First-principles data

DFT (r2SCAN) run on SnGe (F-43m), -1.5% biaxial strain in the (001) plane finished: density = 5.623 g cm⁻³, average nearest-neighbour interatomic distance = 2.638 Å, shortest Sn nearest-neighbour distance = 2.638 Å, d_max from Sn to its first coordination shell = 2.638 Å, strain perpendicular to the (001) plane = 1.259 %
DFT (PBEsol) run on trigonal NbTi₂C₃ (P-3m1) finished: atomic volume = 10.3 Å^3/atom
DFT (PBEsol) run on B1 lithium chloride finished: electron band mass = 0.46 m_0
hybrid DFT (HSE06) run on wurtzite mercuric telluride, with the lattice vectors of CdTe finished: computed VBM–CBM gap = 0.00 eV [experiment: unstrained HgTe (F-43m): band gap 0.0 eV (300 K)]
DFT (r2SCAN) run on CsRbO6Br2 (R3m) finished: harmonic mean of the directional hole effective masses = 2.142 m_0, E_mix (ref. RbO₃Br and CsO₃Br, both R3m) = 4.692 meV atom⁻¹
DFT (PBE) run on trigonal AlBNP (P3m1), +1.6% (0001) biaxial strain finished: strain energy per atom = 7.388 meV atom⁻¹, average in-plane stress (tensile positive) = 6.286 GPa
DFT (PBE) run on tetragonal titanium trialuminide (P4/mmm), with the lattice vectors of CoAl₃ finished: computed VBM–CBM gap = 0.00 eV [experiment: unstrained TiAl3 (phase not stated): band gap 0 eV (metallic, no gap)]
DFT (PBEsol) run on tetragonal TaIr₂Al (P4/mmm) finished: near-Fermi-level density of states (DOS, window half-width ≈ 0.2 eV) = 0.418 states/eV per atom, average electron speed at the Fermi level = 7.126 10⁵ m/s, Hill-averaged shear modulus G_H = 143.6 GPa, polycrystalline Young's modulus (Hill) = 366.5 GPa, C11 = 489.6 GPa, C12 = 143.2 GPa
PET-OMAD-S (machine-learned potential) run on CsCl-type ruthenium monosilicide (Pm-3m) finished: Hill-averaged shear modulus G_H = 113.6 GPa, polycrystalline Young's modulus (Hill) = 295.8 GPa, C11 = 455.3 GPa, C12 = 146.8 GPa, C44 = 92.35 GPa, Poisson's ratio (Hill) = 0.302
WC run on tetragonal Cs₂HF (P4/mmm) (remark: doubtful: it includes the strain energy of another functional's geometry) finished: E_mix (ref. CsF and CsH, both Fm-3m) = 5.009 meV atom⁻¹
DFT (PBEsol) run on HfTaN2 (P-6m2), on the lattice of HfMoN2 (remark: without LO-TO splitting) finished: highest-frequency Γ mode without LO–TO splitting = 682 1/cm
DFT (PBEsol) run on hexagonal ZrWSi₂ (P-6m2) finished: ΔH_f = -0.25 eV/atom
DFT (PBEsol) run on hexagonal Na3Sb (P63/mmc), -2% biaxial strain in the (0001) plane finished: harmonic mean of the directional hole effective masses = 0.201 m_0, strain energy per atom = 5.899 meV atom⁻¹, average in-plane stress (tensile positive) = -1.305 GPa
PET-MAD-S 1.6 (machine-learned potential) run on hexagonal RuAu (P-6m2) finished: Hill-averaged shear modulus G_H = 38.50 GPa, polycrystalline Young's modulus (Hill) = 108.8 GPa, C11 = 249.4 GPa, C12 = 204.7 GPa, C13 = 174.7 GPa, C33 = 275.3 GPa
DFT-LDA run on zinc-blende InP (F-43m) finished: electron band mass = 0.05 m_0 [experiment: electron mass 0.077 m_e (at Γ)]
PET-OMAD-S (machine-learned potential) run on cubic Ca₃PbTe₄ (Pm-3m) finished: Hill-averaged shear modulus G_H = 23.17 GPa, polycrystalline Young's modulus (Hill) = 58.24 GPa, ω_max(Γ) of the simulation cell = 160.5 1/cm, E_mix (ref. CaTe and PbTe, both Fm-3m) = 8.587 meV atom⁻¹, Poisson's ratio (Hill) = 0.257, longitudinal sound velocity v_l (polycrystalline) = 3.601 km/s
DFT (PBEsol) run on hexagonal HfMoN₂ (P-6m2) finished: bulk modulus B = 312 GPa
PBE0 run on trigonal InScN₂ (P3m1) finished: computed E_g^dir = 3.181 eV
DFT (r2SCAN) run on tetragonal Pd₂GeSi (P4/mmm) (remark: without LO-TO splitting) finished: highest-frequency Γ mode without LO–TO splitting = 323 1/cm
DFT-LDA run on cubic TiCuAl (F-43m) finished: ΔH_f = -0.20 eV/atom
PET-OMAD-S (machine-learned potential) run on MgHgZnTe3 (P3m1) finished: Hill-averaged shear modulus G_H = 12.98 GPa, polycrystalline Young's modulus (Hill) = 35.15 GPa, C11 = 59.76 GPa, C12 = 30.69 GPa, C13 = 27.10 GPa, C33 = 71.38 GPa
DFT (PBEsol) run on tetragonal lead titanium oxide, external pressure of 4 GPa finished: atomic volume = 12.0 Å^3/atom [experiment: PbTiO3 (P4mm) at ambient pressure: volume 12.68 Å³/atom (298 K, diffraction)]
DFT (PBEsol) run on 2H-carborundum, +2.4% strain along [0001], no Poisson relaxation finished: computed VBM–CBM gap = 1.99 eV [experiment: unstrained SiC (2H, P63mc): band gap 3.2 eV]
DFT (PBEsol) run on tetragonal CaPd₂P₂ (I4/mmm) finished: ρ_ph(300 K) in the ab plane = 27.38 uOhm cm, phonon-limited resistivity along the c axis at 300 K = 10.68 uOhm cm, λ = 0.422, average distance an electron travels between collisions at 300 K = 7.845 nm [experiment: electron–phonon coupling constant 0.46 (single crystal, by McMillan's formula)]